First-principles data

AuAgIn (F-43m) by PET-OMat-S (machine-learned potential) => longitudinal wave velocity of the polycrystalline aggregate 2.494 km/s, isotropic aggregate VS 0.242 km/s, Debye temperature derived from elastic moduli 29.00 K
alpha-aluminium hydride, (10-10)-plane biaxial strain: +1% by DFT-PBEsol => longitudinal wave velocity of the polycrystalline aggregate 8.047 km/s, isotropic aggregate VS 5.551 km/s, Debye temperature derived from elastic moduli 898.4 K
VTiSi4 (F222) by DFT-PBEsol => longitudinal wave velocity of the polycrystalline aggregate 8.807 km/s, isotropic aggregate VS 5.460 km/s, Debye temperature derived from elastic moduli 760.6 K
NbWSi4 (Cmmm) by DFT-r2SCAN => longitudinal wave velocity of the polycrystalline aggregate 7.535 km/s, isotropic aggregate VS 4.746 km/s, Debye temperature derived from elastic moduli 645.5 K
cubic trivanadium silicide by PET-OMAD-S (machine-learned potential) => longitudinal wave velocity of the polycrystalline aggregate 7.109 km/s, isotropic aggregate VS 3.788 km/s, Debye temperature derived from elastic moduli 542.6 K; vs expt.: longitudinal speed of sound = 7.116 km/s (ultrasonic), transverse speed of sound = 3.82 km/s (by ultrasound), Debye temperature = 500 K (A15, calorimetric, approximate, from lattice term of Cv, heat capacity)
rock-salt NaCl (Fm-3m) by DFT-PBE => longitudinal wave velocity of the polycrystalline aggregate 4.523 km/s, isotropic aggregate VS 2.612 km/s, Debye temperature derived from elastic moduli 303.3 K; vs expt.: longitudinal speed of sound = 4.57 km/s (halite, polycrystal, pore-free evaporite rock, mean value), transverse speed of sound = 2.71 km/s (rock salt, 293 K), Debye temperature = 308 K (mostly from low-temperature calorimetry)
IrPt (P4/mmm) by DFT-PBE => longitudinal wave velocity of the polycrystalline aggregate 4.663 km/s, isotropic aggregate VS 2.420 km/s, Debye temperature derived from elastic moduli 326.6 K
TiOs (Pm-3m), constrained to the HfOs lattice by PET-MAD-S 1.6 (machine-learned potential) => longitudinal wave velocity of the polycrystalline aggregate 4.650 km/s, isotropic aggregate VS 2.546 km/s, Debye temperature derived from elastic moduli 328.1 K
CsCl-type CaTl by PET-OMAD-S (machine-learned potential) => longitudinal wave velocity of the polycrystalline aggregate 2.771 km/s, isotropic aggregate VS 1.474 km/s, Debye temperature derived from elastic moduli 161.5 K
sphalerite (zinc(II) sulfide), sheared by +4.5% between the [001] and [110] axes by DFT-PBEsol => longitudinal wave velocity of the polycrystalline aggregate 5.450 km/s, isotropic aggregate VS 2.856 km/s, Debye temperature derived from elastic moduli 355.6 K; vs expt.: unstrained ZnS (F-43m): longitudinal speed of sound = 5.4 km/s (from the elastic moduli and density); unstrained ZnS (sphalerite, F-43m): transverse speed of sound = 2.56 km/s; unstrained ZnS (zincblende, F-43m): Debye temperature = 339 K (calorimetric, low-temperature limit)
Hf3TiN4 (Pm-3m) by DFT-PBEsol => longitudinal wave velocity of the polycrystalline aggregate 6.588 km/s, isotropic aggregate VS 3.816 km/s, Debye temperature derived from elastic moduli 568.6 K
Mg4H3F5 (Imm2) by DFT-PBEsol => longitudinal wave velocity of the polycrystalline aggregate 7.284 km/s, isotropic aggregate VS 4.102 km/s, Debye temperature derived from elastic moduli 617.5 K